Calculated properties

LDA predicts that AlZn2SbSO5 (P1) has a calculated smallest valence-to-conduction band gap at the same k-point of 0.998 eV.
HSE06 gives ReRb₂CsO₄ (I-4, tetragonal) ((001) in-plane biaxial strain of +1.6%) a calculated smallest valence-to-conduction band gap at the same k-point of 3.384 eV, an E_strained − E_unstrained of 1.573 meV/atom and a mean in-plane stress σ_∥ (positive = tensile) of 0.690 GPa.
HSE06 gives HgMg₂O₃ (C2/c, monoclinic) a calculated smallest valence-to-conduction band gap at the same k-point of 1.045 eV and a direction-averaged hole mass m_h (harmonic mean) of 0.797 m0.
HSE06 gives Al₃BP₃As (Pmm2, orthorhombic) ((001) in-plane biaxial strain of -1%) a calculated smallest valence-to-conduction band gap at the same k-point of 1.505 eV.
MS-B86bl predicts that AgFr₂AsCl₆ (Fm-3m, cubic) has a calculated smallest valence-to-conduction band gap at the same k-point of 2.499 eV.
Experimentally, AlP (F-43m) has a smallest direct gap of 3.62 eV (experimental value from Madelung's handbook). r2SCANh predicts that aluminum monophosphide (P4₂/mnm, tetragonal) has a calculated smallest valence-to-conduction band gap at the same k-point of 2.705 eV.
mBJ gives GaKCs₂F₆ (Fm-3m, cubic) a calculated smallest valence-to-conduction band gap at the same k-point of 9.316 eV.
HSE06 gives GeSi₃C₃Sn (Cm, monoclinic) ((010) in-plane biaxial strain of -0.5%) a calculated smallest valence-to-conduction band gap at the same k-point of 0.711 eV.
LDA gives K₆O₂S (P-31m, trigonal) (at 3 GPa) a calculated smallest valence-to-conduction band gap at the same k-point of 1.097 eV.
revPBE0 gives ZrSrN₂ (R-3m, rhombohedral) a calculated smallest valence-to-conduction band gap at the same k-point of 2.471 eV.
HSEsol predicts that Cd6ZnSe3Te4 (R3m) has a calculated smallest valence-to-conduction band gap at the same k-point of 1.013 eV and a direction-averaged hole mass m_h (harmonic mean) of 0.286 m0.
B1WC gives GeSiO4 (Cmmm) (at 6 GPa) a calculated smallest valence-to-conduction band gap at the same k-point of 5.215 eV.